Simulation summary

| crystal | symmetry | system | functional | remark | result | experiment |
|---|---|---|---|---|---|---|
| tetragonal ordered InAs₀.₅Sb₀.₅ | P-4m2 | mercury atom occupying an indium lattice site, 1 out of 16 | DFT (PBE) | - | a 4.518 Å; c-axis length 6.454 Å; average nearest-neighbor distance at the 4-coordinate dopant site 2.759 Å; relative variation of the volume per atom -0.309 % | - |
| rhombohedral ordered Hf₀.₂Ti₀.₈N | R-3m | - | DFT (r2SCAN) | - | a 3.044 Å; c-axis length 37.13 Å | - |
| NaCl-type BiLu | - | hafnium atom occupying a lutetium lattice site, dopant: Hf, 12.5% | DFT (PBEsol) | - | a 6.095 Å; average nearest-neighbor distance at the 6-coordinate dopant site 2.998 Å; relative variation of the volume per atom -1.788 % | - |
| monoclinic S₄SnTi | C2/m | - | PBE+D3(BJ) | - | a 12.66 Å; cell parameter along the b axis 3.523 Å; c-axis length 6.242 Å; D_calc 3.999 g/cm3; mean nearest-neighbour distance 2.468 Å; β (conventional cell) 118.4 degrees | - |
| trigonal Mo₃P₅TaW | P3m1 | carbon atom occupying a phosphorus lattice site (site 4 of 5), 1 out of 20 | DFT (LDA) | - | a 3.193 Å; c-axis length 15.85 Å; average nearest-neighbor distance at the 6-coordinate dopant site 2.331 Å; relative variation of the volume per atom -1.333 % | - |
| orthorhombic ordered Ge₀.₅Si₀.₅O₂ | C222₁ | - | DFT (PBEsol) | - | a 7.065 Å; cell parameter along the b axis 7.070 Å; c-axis length 7.007 Å | - |
| tetragonal Al₂InP₃ | I-4m2 | - | DFT (PBEsol) | - | a 3.964 Å; c-axis length 16.79 Å; D_calc 3.294 g/cm3; mean nearest-neighbour distance 2.402 Å; shortest nearest-neighbor distance 2.377 Å | - |
| hexagonal BiIn₂ | P6₃/mmc | - | DFT (PBE) | doubtful: the k-mesh, or the interpolation on it, may be too coarse | a 5.516 Å; c-axis length 6.786 Å; D_calc 8.146 g/cm3; mean nearest-neighbour distance 3.254 Å; shortest nearest-neighbor distance 3.185 Å | a = 5.473, c = 6.533 Å (hexagonal, single crystal, 150 K, single-crystal X-ray diffraction) |
| trigonal HfN₃Zr₂ | P-3m1 | - | DFT (PBEsol) | - | a 3.204 Å; c-axis length 7.863 Å; D_calc 9.573 g/cm3; mean nearest-neighbour distance 2.251 Å; shortest nearest-neighbor distance 2.237 Å | - |
| tetragonal ordered Ge₀.₅Si₂.₅N₄ | I-4 | - | DFT (r2SCAN) | - | a 6.489 Å; c-axis length 6.532 Å | - |
| rhombohedral BaTiO3 | R3m | under -1% of biaxial strain in the (0001) plane | DFT (PBE) | - | a 5.691 Å; c-axis length 7.115 Å | unstrained BaTiO3 (rhombohedral, R3m): a = 5.656, c = 6.951 Å (hexagonal axes) |
| monoclinic Al₂GaN₃ | Pm | - | DFT (PBE) | - | a 5.446 Å; cell parameter along the b axis 3.149 Å; c-axis length 7.708 Å; D_calc 4.164 g/cm3; mean nearest-neighbour distance 1.913 Å; β (conventional cell) 90.11 degrees | - |
| 2H-CSi | P6₃mc | chlorine atom occupying a carbon lattice site, 1 out of 18 | DFT (r2SCAN) | - | a 3.108 Å; c-axis length 5.121 Å; average nearest-neighbor distance at the 4-coordinate dopant site 2.412 Å; relative variation of the volume per atom 3.675 % | - |
| orthorhombic tridymite (O₂Si) | C222₁ | - | DFT (PBE) | - | a 5.042 Å; cell parameter along the b axis 8.897 Å; c-axis length 8.397 Å; D_calc 2.119 g/cm3; mean nearest-neighbour distance 1.620 Å; shortest nearest-neighbor distance 1.616 Å | a = 5.034, b = 8.755, c = 8.212 Å (diffraction, on the paper's own axes), density 2.26 g/cm³ (α-tridymite) |
| monoclinic O₅TaV | P2₁/m | - | DFT (PBEsol) | - | a 3.896 Å; cell parameter along the b axis 3.717 Å; c-axis length 12.38 Å; D_calc 5.778 g/cm3; mean nearest-neighbour distance 1.803 Å; β (conventional cell) 90.06 degrees | - |
| tetragonal GaMnNi₂ | I4/mmm | - | DFT (PBE) | - | a 3.804 Å; c-axis length 6.748 Å; D_calc 8.234 g/cm3; mean nearest-neighbour distance 2.542 Å; shortest nearest-neighbor distance 2.542 Å | a = 3.852, c = 6.58 Å (non-modulated tetragonal martensite); GaMnNi2 (L21, Fm-3m): density 8.13 g/cm³ (293 K, X-ray density from cell 5.827 A, X-ray diffraction) |
| triclinic Ga₂GeIn₂O₈ | P1 | aluminum atom occupying a gallium lattice site (6-fold site), 1 out of 4 | DFT (PBEsol) | - | a 3.124 Å; cell parameter along the b axis 6.511 Å; c-axis length 8.093 Å; average nearest-neighbor distance at the 6-coordinate dopant site 1.948 Å; relative variation of the volume per atom -1.422 % | - |
| rhombohedral CHf₂N | R-3m | tin atom occupying a hafnium lattice site, dopant: Sn, 12.5% | DFT (PBEsol) | - | a 3.233 Å; c-axis length 15.84 Å; average nearest-neighbor distance at the 6-coordinate dopant site 2.313 Å; relative variation of the volume per atom 1.330 % | - |
| tetragonal ordered Ge₀.₇₅Si₀.₂₅ | P-4m2 | phosphorus atom occupying a silicon lattice site, 1 out of 8 | DFT (PBEsol) | - | a 3.983 Å; c-axis length 5.613 Å; average nearest-neighbor distance at the 4-coordinate dopant site 2.425 Å; relative variation of the volume per atom 0.444 % | - |
| HfZr3CN3 | Pmmm | Mo substituting for Hf, 1 in 4 | DFT (r2SCAN) | - | a 3.245 Å; cell parameter along the b axis 4.589 Å; c-axis length 6.506 Å; average nearest-neighbor distance at the 6-coordinate dopant site 2.335 Å; relative variation of the volume per atom -0.805 % | - |
| rhombohedral Fe₂MgO₆Sn | R3 | bismuth atom occupying a magnesium lattice site, 1 out of 4 | DFT (PBEsol) | - | a 5.219 Å; c-axis length 13.86 Å; average nearest-neighbor distance at the 6-coordinate dopant site 2.297 Å; relative variation of the volume per atom 3.426 % | - |
| Ag3As | P63/mmc | - | DFT (PBE) | - | a 5.925 Å; c-axis length 4.780 Å; D_calc 9.108 g/cm3; mean nearest-neighbour distance 2.937 Å; shortest nearest-neighbor distance 2.935 Å | - |
| orthorhombic NiSi₂Ti | Pmmn | - | DFT (PBEsol) | - | a 3.843 Å; cell parameter along the b axis 5.594 Å; c-axis length 4.844 Å | - |
| tetragonal Al₄CuTi | I-4m2 | - | DFT (PBE) | - | a 3.930 Å; c-axis length 23.58 Å | - |
| hexagonal ordered W₀.₅Mo₀.₅N | P6₃/mmc | - | DFT (PBEsol) | - | a 2.832 Å; c-axis length 11.42 Å | - |
| PtTe2 | - | sheet | DFT (r2SCAN) | - | a 3.979 Å; z_max − z_min of the atomic positions 2.799 Å | - |
| orthorhombic GeN₄Si₂ | Imma | carbon atom occupying a nitrogen lattice site (next to 1 Ge and 3 Si), 1 out of 16 | DFT (PBEsol) | - | a 5.582 Å; cell parameter along the b axis 5.647 Å; c-axis length 7.945 Å; average nearest-neighbor distance at the 4-coordinate dopant site 1.938 Å; relative variation of the volume per atom 1.110 % | - |
| Pt5ZnP | P4/mmm | S substituting for P, 1 in 4 | DFT (PBE) | - | a 3.930 Å; c-axis length 6.972 Å; average nearest-neighbor distance at the 8-coordinate dopant site 2.471 Å; relative variation of the volume per atom 0.304 % | - |
| tetragonal GeSc₂Te₄ | I-4m2 | - | DFT (PBEsol) | - | a 5.826 Å; c-axis length 11.52 Å; D_calc 5.714 g/cm3; mean nearest-neighbour distance 2.881 Å; shortest nearest-neighbor distance 2.849 Å | - |
| monoclinic ordered Ge₀.₄Si₀.₆ | Cm | boron atom occupying a silicon lattice site (site 3 of 6), 1 out of 18 | DFT (PBEsol) | - | a 6.701 Å; cell parameter along the b axis 3.868 Å; c-axis length 16.00 Å; average nearest-neighbor distance at the 4-coordinate dopant site 2.084 Å; relative variation of the volume per atom -3.037 % | - |
| S | P3221 | Sb substituting for S, 1 in 27 | DFT (PBE) | doubtful | a 5.160 Å; relative variation of the volume per atom 2.758 % | - |
| tetragonal Si₂W | I4/mmm | gallium atom occupying a silicon lattice site, 5.56% Ga-doped, under -0.5% (001) epitaxial strain | DFT (PBEsol) | - | a 3.188 Å; c-axis length 7.877 Å; average nearest-neighbor distance at the 10-coordinate dopant site 2.632 Å; relative variation of the volume per atom 0.537 % | - |